DFT results

PBE gives Mg2Zn3O5 (space group No. 166) a computed energy band gap of 1.64 eV. In experiments on Zn0.6Mg0.4O (alloy, wurtzite, P63mc), the optical gap is 4.35 eV (film, 298 K, approximate, excitonic absorption edge, barrier layers, optical transmittance). GW (G0W0@PBE) predicts that MgGeN2 (space group No. 156) has a computed lowest direct band-gap energy E_dir of 1.284 eV. Experiment gives MgGeN2 (Pna21) a band gap of 4.28 eV (film, optical transmittance). PBE+U gives Li5VNi4O10 (space group No. 166) a net magnetic moment μ of 0.30 μ_B/atom. LDA predicts that a sheet of CrGeTe3 (-1.2% biaxial strain in its plane) has a net magnetic moment μ of 0.60 μ_B/atom. PBE gives L10 NiFe (space group No. 123) ((001) biaxial strain, ε = +1%) a strain perpendicular to the (001) plane of -0.977 %. MACE-MPA-0 (machine-learned potential) predicts that NbCuCoAg (space group No. 47) (remark: without LO-TO splitting) has a highest optical phonon frequency at Γ of 229 cm^-1. PBEsol gives Ni2Ge (space group No. 62) an electronic density of states near the Fermi level (within about 0.4 eV) of 0.467 states/eV per atom. PBEsol predicts that a free-standing 2D crystal of GeS (remark: doubtful) has a CBM depth below vacuum of 4.06 eV. PBE+D4 gives CdZnSSe (space group No. 156) ((0001) biaxial strain, ε = +2.4%) a strain energy E_s of 8.587 meV/atom and a direction-averaged in-plane stress σ_ip (positive for tension) of 2.349 GPa. PBEsol+U predicts that Mg4ZnO5 (space group No. 87) (remark: doubtful) has a hole conductivity effective mass (directional harmonic mean) of 2.831 m₀. PW91 predicts that ZnS (space group No. 160) has a computed lowest direct band-gap energy E_dir of 2.212 eV. In experiments on ZnS (cubic, F-43m), the band gap is 3.68 eV (298 K). PBEsol predicts that Mn2P2O7 (space group P21/c) (remark: not the ground state; doubtful: it includes the strain energy of another functional's geometry) has an E_form of -2.03 eV/atom.